Calculated properties

Within PBEsol, La2Ru6InSi3 in Pmm2, orthorhombic (uniaxially strained by +1.5% along [001]) (remark: doubtful) is found to have an E_strain of 1.062 meV atom⁻¹.
Ru2CoSn in Fm-3m, cubic was studied in r2SCAN, where its calculated band gap equals 0.0 eV.
Within PBE+D3(BJ), SnPtS4 in P2/m, monoclinic ((001) in-plane biaxial strain of -1.5%) is found to have an E_strain of 3.277 meV atom⁻¹ and an average of the two in-plane principal stresses (tension taken as positive) of -1.701 GPa.
Within PBEsol, Ge5SiN8 in Pm, monoclinic (uniaxially strained by +1% along [010]) is found to have a V/N of 12 Å^3/atom.
Within LDA, a sheet of SnGeSeTe (+0.8% uniaxial strain in its plane, at right angles to a shortest lattice vector) is found to have an in-plane lateral strain of -0.391 %.
Within PBEsol, Ba2GeTe3 in P-3m1, trigonal (remark: doubtful) is found to have a hole effective mass (harmonic mean over directions) of 1.313 m0.
Within PBE, Ba2ScBiO6 in Pmm2, orthorhombic (at the lattice parameters of Ba2ScTaO6) is found to have an average distance from each atom to its closest neighbor of 2.216 angstrom and an average of the 6 shortest interatomic distances from the Bi site of 2.068 angstrom.
Cr2WHfN4 in P3m1 (-3% biaxial strain in the (0001) plane, other dimensions held) was studied in PBEsol (remark: doubtful), where its average distance from each atom to its closest neighbor equals 2.044 angstrom, its shortest Cr–neighbor distance in the first coordination shell equals 1.971 angstrom and its distance from Cr to its farthest first-shell neighbor equals 2.057 angstrom.
Within PBEsol, CdZnTe2 in P3m1, trigonal (at 1.5 GPa) (remark: without LO-TO splitting) is found to have a highest-frequency Γ mode without LO–TO splitting of 184 1/cm.
Within PBE, a sheet of BP is found to have a mean in-plane stiffness (2D Young's modulus) of 137.1 N/m.
Fe2Co3Pd3 in P4mm was studied in EAM (force field), where its bulk modulus equals 181 GPa.
SrAg5 in P6/mmm, hexagonal was studied in AM05, where its density of electronic states g(E) within roughly 0.2 eV on either side of the Fermi level equals 0.397 states/eV per atom.
Within PBE, beta-NaS in P63/mmc (+2% biaxial strain in the (0001) plane) (remark: doubtful) is found to have a hole effective mass (harmonic mean over directions) of 1.034 m0.
ZrMo2N3 in P6322, hexagonal ((11-20) in-plane biaxial strain of +1.2%) was studied in PET-OMat-S (machine-learned potential), where its E_strain equals 5.152 meV atom⁻¹ and its average of the two in-plane principal stresses (tension taken as positive) equals 6.207 GPa.
HfWTaC3 in P3m1, trigonal was studied in PET-OMAD-S (machine-learned potential), where its G_Hill equals 167.0 GPa, its E_Hill equals 422.2 GPa, its elastic stiffness coefficient c11 equals 509.0 GPa, its elastic stiffness coefficient c12 equals 175.9 GPa, its elastic stiffness coefficient c13 equals 213.1 GPa and its elastic stiffness coefficient c33 equals 464.1 GPa.
ZrTi2GeO8 in P2, monoclinic (uniaxial strain ∥ [010]: +3%, transverse dimensions constant) was studied in PBE (remark: doubtful), where its hole effective mass (harmonic mean over directions) equals 3.723 m0.
Ga3PAs2 in P3m1, trigonal was studied in PBE0@PBE, where its calculated E_g^dir equals 1.986 eV.
A two-dimensional structure of CaPb3I8 was studied in HSE06@PBE, where its calculated E_g^dir equals 3.806 eV.
Al4As3Sb in R3m, rhombohedral was studied in LDA (remark: doubtful), where its relative permittivity ε_r (electronic contribution, averaged over directions) equals 10.54 and its static refractive index n(0) averaged over directions equals 3.246.
thortveitite (Sc2Si2O7) in C2/m, monoclinic ((001) in-plane biaxial strain of +2%) was studied in PET-OMAD-S (machine-learned potential), where its E_strain equals 6.165 meV atom⁻¹ and its average of the two in-plane principal stresses (tension taken as positive) equals 4.277 GPa.
ZrNb2WN4 in Cm, monoclinic was studied in PBE, where its V/N equals 11 Å^3/atom.
Within PW91, VTiCN in P4/mmm, tetragonal (uniaxial strain ∥ [001]: +2%, transverse dimensions constant) is found to have a density of electronic states g(E) within roughly 0.2 eV on either side of the Fermi level of 0.557 states/eV per atom and an average Fermi velocity of 4.720 10⁵ m/s.
Experiment gives unstrained CsMnI3 (P63/mmc) an ordered moment of 3.7 μB (for Mn, at a low temperature, by neutron scattering). CsMnI3 in P63/mmc (+3% biaxial strain in the (0001) plane) was studied in r2SCAN, where its largest atomic spin magnetic moment equals 4.466 μB, its E_strain equals 5.910 meV atom⁻¹ and its average of the two in-plane principal stresses (tension taken as positive) equals 0.712 GPa.
Experimentally, InP (F-43m) has a volume of 25.41 Å³/atom (diffraction). cubic InP in F-43m, cubic was studied in PBEsol, where its V/N equals 25 Å^3/atom.
W2CoSi in F-43m was studied in WC, where its density of electronic states g(E) within roughly 0.2 eV on either side of the Fermi level equals 0.544 states/eV per atom, its average Fermi velocity equals 3.513 10⁵ m/s, its DOS spin polarization near E_F equals 53.78 % and its largest atomic spin magnetic moment equals 0.816 μB.
Within PBEsol, FeAsI in Pmn21, orthorhombic (remark: without LO-TO splitting) is found to have a highest-frequency Γ mode without LO–TO splitting of 287 1/cm.
Mn6AuGaC2 in P4/mmm, tetragonal was studied in optB88-vdW, where its N(E_F) equals 0.720 states/eV per atom, its DOS spin polarization near E_F equals -42.77 % and its largest atomic spin magnetic moment equals 2.938 μB.
Ti2Nb3WN6 in P3m1, trigonal was studied in LAK, where its density of electronic states g(E) within roughly 0.4 eV on either side of the Fermi level equals 0.426 states/eV per atom.
Within MACE-MPA-0 (machine-learned potential), Ga5AsSb4 in I-4m2, tetragonal ((110) in-plane biaxial strain of +1%) is found to have an E_strain of 1.167 meV atom⁻¹ and an average of the two in-plane principal stresses (tension taken as positive) of 0.651 GPa.
Experiment gives MnSb (hexagonal, P63/mmc) a formation enthalpy of -27.2 kJ/mol (298 K). Within r2SCAN, zinc-blende MnSb (remark: doubtful: it includes the strain energy of another functional's geometry) is found to have a heat of formation of 0.1 eV per atom.
InGa3N3Sb in P3m1, trigonal ((0001) in-plane biaxial strain of -1.5%) was studied in rev-vdW-DF2, where its a-axis length equals 3.154 angstrom, its unit cell dimension c equals 14.46 angstrom, its ρ equals 6.505 g/cm3, its average distance from each atom to its closest neighbor equals 2.073 angstrom, its shortest In–neighbor distance in the first coordination shell equals 2.239 angstrom and its distance from In to its farthest first-shell neighbor equals 2.239 angstrom.
When Sr2In2O5 (Ima2) is measured, a = 15.84, b = 6.049, c = 5.81 Å (diffraction, on the paper's own axes). brownmillerite Sr2In2O5 in Ima2, orthorhombic (uniaxially strained by +0.8% along [100]) was studied in r2SCAN, where its a-axis length equals 16.02 angstrom, its lattice constant b equals 6.060 angstrom, its unit cell dimension c equals 5.833 angstrom, its ρ equals 5.687 g/cm3, its average distance from each atom to its closest neighbor equals 2.170 angstrom and its shortest Sr–neighbor distance in the first coordination shell equals 2.492 angstrom.